tin tetraborate (space group Pmn2₁) | r²SCAN | mean vibrational wavenumber of the Sn sublattice: 105 cm-1 | mean vibrational wavenumber of the B sublattice: 831 cm-1 | mean vibrational wavenumber of the O sublattice: 595 cm-1
post-perovskite calcium iridate | r²SCAN | centroid of the phonon DOS: 353 cm-1 | Debye temp. (from avg. phonon frequency): 677 K | maximum phonon gap width Δω_max: 38 cm-1 | zero-point energy: 65.6 meV per atom | heat capacity per unit mass at constant volume and 298 K: 0.343 J g⁻¹ K⁻¹ [observed: Debye temperature = 433 K (polycrystal, calorimetric, Cp/T against T^2 below 14 K)]
AgRhTeO₆ (space group P-31c) | r²SCAN | centroid of the phonon DOS: 353 cm-1 | Debye temp. (from avg. phonon frequency): 678 K | maximum phonon gap width Δω_max: 39 cm-1 | zero-point energy: 65.7 meV per atom | heat capacity per unit mass at constant volume and 298 K: 0.395 J g⁻¹ K⁻¹
ilmenite-type TlSbO₃ (space group R-3) | r2SCAN+rVV10 | mean vibrational wavenumber of the Tl sublattice: 60 cm-1 | mean vibrational wavenumber of the Sb sublattice: 234 cm-1 | mean vibrational wavenumber of the O sublattice: 450 cm-1
cobalt(III) phosphate (space group C222₁) | r2SCAN+U | mean vibrational wavenumber of the Co sublattice: 244 cm-1 | mean vibrational wavenumber of the P sublattice: 612 cm-1 | mean vibrational wavenumber of the O sublattice: 497 cm-1
K₂PdBrCl₃ (space group Amm2) | r2SCAN+rVV10 | mean vibrational wavenumber of the K sublattice: 113 cm-1 | mean vibrational wavenumber of the Pd sublattice: 150 cm-1 | mean vibrational wavenumber of the Br sublattice: 107 cm-1 | mean vibrational wavenumber of the Cl sublattice: 173 cm-1
neodymium bromide (space group Cmcm) | r2SCAN+rVV10 | mean vibrational wavenumber of the Nd sublattice: 109 cm-1 | mean vibrational wavenumber of the Br sublattice: 114 cm-1
BaMn(PO₄)F₂ (space group P2₁/c) | r2SCAN+U | mean vibrational wavenumber of the Ba sublattice: 96 cm-1 | mean vibrational wavenumber of the Mn sublattice: 292 cm-1 | mean vibrational wavenumber of the P sublattice: 630 cm-1 | mean vibrational wavenumber of the O sublattice: 495 cm-1 | mean vibrational wavenumber of the F sublattice: 280 cm-1
CuMg₁₄AlO₁₆ (space group Pmmm) | r²SCAN | mean vibrational wavenumber of the Cu sublattice: 126 cm-1 | mean vibrational wavenumber of the Mg sublattice: 347 cm-1 | mean vibrational wavenumber of the Al sublattice: 380 cm-1 | mean vibrational wavenumber of the O sublattice: 445 cm-1
TmBi₂O₄Br (space group P4/mmm) | r²SCAN | mean vibrational wavenumber of the Tm sublattice: 123 cm-1 | mean vibrational wavenumber of the Bi sublattice: 116 cm-1 | mean vibrational wavenumber of the O sublattice: 398 cm-1 | mean vibrational wavenumber of the Br sublattice: 86 cm-1
CsLiHgS2 (space group Cmme) | r2SCAN+rVV10 | mean vibrational wavenumber of the Cs sublattice: 53 cm-1 | mean vibrational wavenumber of the Li sublattice: 311 cm-1 | mean vibrational wavenumber of the Hg sublattice: 78 cm-1 | mean vibrational wavenumber of the S sublattice: 204 cm-1
mawsonite Cu₆Fe₂SnS₈ | r²SCAN | mean vibrational wavenumber of the Cu sublattice: 120 cm-1 | mean vibrational wavenumber of the Fe sublattice: 205 cm-1 | mean vibrational wavenumber of the Sn sublattice: 142 cm-1 | mean vibrational wavenumber of the S sublattice: 268 cm-1
half-Heusler ZrRuSb | r²SCAN | mean vibrational wavenumber of the Zr sublattice: 139 cm-1 | mean vibrational wavenumber of the Ru sublattice: 145 cm-1 | mean vibrational wavenumber of the Sb sublattice: 132 cm-1
Gd2S3-type Y2O3 (space group Pnma) | r²SCAN | mean vibrational wavenumber of the Y sublattice: 194 cm-1 | mean vibrational wavenumber of the O sublattice: 388 cm-1
SrGaS₃ (space group P-1) | r²SCAN | mean vibrational wavenumber of the Sr sublattice: 100 cm-1 | mean vibrational wavenumber of the Ga sublattice: 182 cm-1 | mean vibrational wavenumber of the S sublattice: 232 cm-1
Ba3V2O3S4 (space group P63) | r²SCAN | mean vibrational wavenumber of the Ba sublattice: 88 cm-1 | mean vibrational wavenumber of the V sublattice: 299 cm-1 | mean vibrational wavenumber of the O sublattice: 407 cm-1 | mean vibrational wavenumber of the S sublattice: 215 cm-1